{"compound": "monoclinic CLi4O6Sn", "space_group": "C2", "system": "at 16 GPa", "method": "DFT (PBEsol)", "volume per atom [A^3/atom]": 8.9}
{"compound": "CrTiNbN3", "space_group": "P-3m1", "system": "+3.6% uniaxial strain along [0001]", "method": "PET-OMat-S (machine-learned potential)", "volume per atom [A^3/atom]": 9.9}
{"compound": "monoclinic GaO7ScSi2", "space_group": "C2", "method": "SevenNet-l3i5 (machine-learned potential)", "volume per atom [A^3/atom]": 11.2}
{"compound": "TeZn", "system": "-3% biaxial strain in the (110) plane", "method": "SevenNet-l3i5 (machine-learned potential)", "volume per atom [A^3/atom]": 28.5, "expt.": "unstrained TeZn (F-43m): volume 28.22 Å³/atom (diffraction)"}